First-principles data

compound, space group, system, method, remark, result, lab value
β-tin Ge, I41/amd, -, r2SCAN, -, volume 19 Å³/atom, "Ge (Fd-3m): volume = 22.64 Å³/atom (298 K, diffraction)"
BaLiAgGeSe4, I-4, +2% uniaxial strain along [001], PET-MAD-S 1.6+D3(BJ) (machine-learned potential), -, "energy relative to the unstrained cell 1.004 meV/atom; uniaxial stress, positive in tension 0.600 GPa", -
cubic C, #227, -, LDA, -, shear modulus (Hill average) 539.4 GPa; Young's modulus (Hill average) 1167 GPa; elastic constant C11 1098 GPa; elastic constant C12 149.7 GPa; elastic constant C44 588.0 GPa, "shear modulus = 533.4 GPa (diamond), Young's modulus = 1000 GPa (diamond, type IIa), C11 = 1076 GPa (diamond, single crystal, 298 K, adiabatic), C12 = 125 GPa (cubic, single crystal), C44 = 578 GPa (diamond, single crystal, 298 K, adiabatic)"
trigonal cadmium zinc selenide (CdZnSe₂), #156, pressurized to 2 GPa, r2SCAN, -, calculated smallest direct gap 1.313 eV, "CdZnSe2 (alloy, F-43m) at ambient pressure: band gap = 2.1 eV (experimental value quoted from Adachi's 2009 compilation)"
trigonal indium gallium aluminum nitride (InGaAl₄N₆), #156, -, revPBE+D3(BJ), -, hole mass (harmonic mean over directions) 0.779 m_e, -
rhombohedral indium telluride (In₇Te₁₀), #155, ε_biax = -2.4% in the (112̄0) plane, PET-MAD-S 1.6 (machine-learned potential), -, volume 36 Å³/atom, unstrained In7Te10 (R32): volume = 35.52 Å³/atom (diffraction)
Ag2InGaTe4, C2, -, PET-OMat-S (machine-learned potential), -, volume 33 Å³/atom, -
orthorhombic lead iron niobium oxide (Pb₂FeNbO₆), #25, moments aligned ferromagnetically, LAK, doubtful: it includes the strain energy of another functional's geometry, formation energy -2.0 eV/atom, -
CoNi4Si10, R-3m, -, PBEsol, -, formation energy -0.5 eV/atom, -
molybdenum oxide (MoO₃), -, "atomically thin sheet, under an in-plane biaxial strain of +2%", r2SCAN, doubtful, calculated band gap 2.5 eV, -
BiSe, P21/c, -, PBE+D3(BJ), -, shortest distance from Bi to another atom 2.755 Å, -
tetragonal RbH₈InN₄, #85, -, r2SCAN, -, mean electron effective mass 0.42 m_e, -
rhombohedral lead bismuth zirconium oxide (PbBi₂ZrO₆), #146, "R3-type order, 80% pairs of dissimilar atoms", HSE06, -, calculated band gap 2.9 eV, -
monoclinic In₄TeSeS₂, #6, -, LDA, -, calculated band gap 0.4 eV, -
hexagonal Os, #194, ε_biax = +2% in the (112̄0) plane, PBE, without LO-TO splitting, highest zone-center phonon frequency 184 cm-1, -
orthorhombic In₃NAs₂, #71, -, PBE, -, lattice constant a 3.525 Å; lattice constant b 5.493 Å; lattice constant c 12.52 Å; density 6.964 g/cm³; mean distance to the nearest neighbour 2.572 Å, -
MnPtAgGe, F-43m, -, PET-OMat-S (machine-learned potential), without LO-TO splitting, highest zone-center phonon frequency 176 cm-1, -
MgO, Fm-3m, "+2.4% biaxial strain in the (001) plane, other dimensions held", PBE0@PBE, -, calculated smallest direct gap 6.408 eV, unstrained MgO (Fm-3m): band gap = 7.8 eV (direct)
Ga4PAs3, R3m, -, PBEsol, -, formation energy -0.3 eV/atom, -
corundum-type Ga₂O₃, -, ε_biax = -1% in the (0001) plane, GFN1-xTB (tight binding), -, lowest optical phonon at the zone centre (negative if imaginary) 81.30 cm⁻¹, -
rhombohedral scandium tantalum palladium silicide (ScTaPd₂Si₂), #160, -, GW (G0W0 from PBEsol), -, calculated smallest direct gap 1.604 eV, -
tetragonal niobium iron gallium carbide (Nb₃Fe₃Ga₂C₂), #115, with the lattice vectors of Cr₃Fe₃Ga₂C₂, PBE, -, density of states within about 0.2 eV of the Fermi level 0.728 states/eV per atom, -
cadmium zinc chloride (Cd₂ZnCl₆), -, "atomically thin sheet, under an in-plane biaxial strain of +2.4%", HSE06, -, calculated band gap 5.7 eV, -
ZrSe2, P-3m1, -, LDA, -, bulk modulus 47 GPa, -